{"compound": "L12 LuPd3", "method": "r2SCAN+rVV10", "cohesive energy [eV per atom]": 5.41}
{"compound": "monoclinic Tl2SnS3", "space_group": "C2/m, monoclinic", "method": "r2SCAN+D4", "lattice constant a [Å]": 23.240, "lattice constant b [Å]": 3.874, "lattice constant c [Å]": 7.439, "cell angle β [degrees]": 93.05}
{"compound": "dhcp La", "method": "r2SCAN+D3", "volume [Å³ per atom]": 35.8, "experimental value": "volume = 37.42 Å³/atom (diffraction)"}
{"compound": "double perovskite La2MgTiO6", "method": "BLYP", "remark": "of the electrons alone, at long wavelengths", "refractive index": 2.25, "birefringence": 0.0341}
{"compound": "tetragonal BaCuSF", "space_group": "P4/nmm, tetragonal", "system": "on the r2SCAN structure", "method": "HSE06 with spin-orbit coupling", "calculated least direct gap [eV]": 2.76, "experimental value": "band gap = 3.2 eV (298 K, bulk sample, undoped)"}
{"compound": "orthorhombic perovskite TmFeO3", "method": "r2SCAN+D3", "remark": "4f moments left out", "spin moment of Fe [μB]": 3.79}
{"compound": "orthorhombic LaNiC2", "space_group": "Amm2, orthorhombic", "method": "r2SCAN0", "formation energy [eV per atom]": -0.33}
{"compound": "dimorphite (As4S3)", "space_group": "Pnma, orthorhombic", "method": "HSE06+D3", "calculated band gap [eV]": 2.50}
{"compound": "rhombohedral YbFe2O4", "space_group": "R-3m, rhombohedral", "method": "r2SCAN+rVV10", "spin moment of Yb [μB]": 0.74, "spin moment of Fe [μB]": 3.57, "spin moment of O [μB]": 0.16}
{"compound": "trigonal Cs2HfF6", "space_group": "P-3m1, trigonal", "method": "r2SCAN+D4", "volume [Å³ per atom]": 19.3, "experimental value": "volume = 19.65 Å³/atom (diffraction)"}
{"compound": "orthorhombic Fe4O5", "space_group": "Cmcm, orthorhombic", "method": "LAK", "spin moment of Fe [μB]": 3.77, "spin moment of O [μB]": 0.21}
{"compound": "tetragonal Fe2Ge3", "space_group": "P-4c2, tetragonal", "method": "vdW-DF3-opt2", "formation energy [eV per atom]": -0.15}
{"compound": "orthorhombic Li2GeO3", "space_group": "Cmc21, orthorhombic", "method": "DFT (LDA)", "formation energy [eV per atom]": -2.23}
{"compound": "bcc K", "method": "DFT (r2SCAN)", "longitudinal speed of sound [km/s]": 2.47, "transverse speed of sound [km/s]": 1.23, "Debye temperature [K]": 91.1, "experimental value": "longitudinal speed of sound = 2.597 km/s, transverse speed of sound = 1.22 km/s (293 K), Debye temperature = 100 K"}
{"compound": "ScAlO3 perovskite", "space_group": "Pnma", "method": "MS2", "elastic constant C33 [GPa]": 405, "elastic constant C44 [GPa]": 125, "elastic constant C66 [GPa]": 166}
{"compound": "monoclinic AuSe", "space_group": "C2/m, monoclinic", "method": "r2SCAN+rVV10, corrected for spin-orbit coupling", "formation energy [eV per atom]": -0.08, "experimental value": "formation enthalpy = -3.9 kJ/mol (β, 298 K)"}
{"compound": "rock-salt SmTe", "space_group": "Fm-3m, cubic", "system": "4f electrons in the valence", "method": "DFT (PBE)", "bulk modulus [GPa]": 36, "experimental value": "bulk modulus = 40 GPa (298 K)"}
{"compound": "monoclinic Sm2Mn3Sb4S12", "space_group": "C2/m, monoclinic", "method": "vdW-DF2", "remark": "4f levels left out", "calculated band gap [eV]": 1.02, "experimental value": "optical gap = 1.5 eV"}
{"compound": "cubic YbB6", "space_group": "Pm-3m, cubic", "method": "HSEsol", "Debye temperature [K]": 627, "experimental value": "Debye temperature = 265 K (298 K, from elastic constants, derived from measured elastic constants)"}
{"compound": "hexagonal Ti2Ga", "space_group": "P63/mmc, hexagonal", "method": "rev-vdW-DF2", "volume [Å³ per atom]": 15.8, "experimental value": "volume = 16.15 Å³/atom (diffraction)"}
{"compound": "K2Au2SnS4", "space_group": "P-1", "system": "on the r2SCAN+rVV10 structure", "method": "LC-ωPBE", "calculated least direct gap [eV]": 7.84}
{"compound": "cubic CaF2", "space_group": "Fm-3m, cubic", "method": "PET-OMat, Reuss's bound at 300 K, on a structure that the potential relaxed and DFT didn't", "bulk modulus [GPa]": 72, "experimental value": "bulk modulus = 82.71 GPa (single crystal)"}
{"compound": "thiospinel ZnCr2S4", "method": "BLYP", "spin moment of Cr [μB]": 2.67}
{"compound": "alpha-MnS", "method": "hybrid DFT (HSE06)", "formation energy [eV per atom]": -1.17, "experimental value": "formation enthalpy = -49 kcal/mol, or -1.06 eV/atom (alabandite, 298 K)"}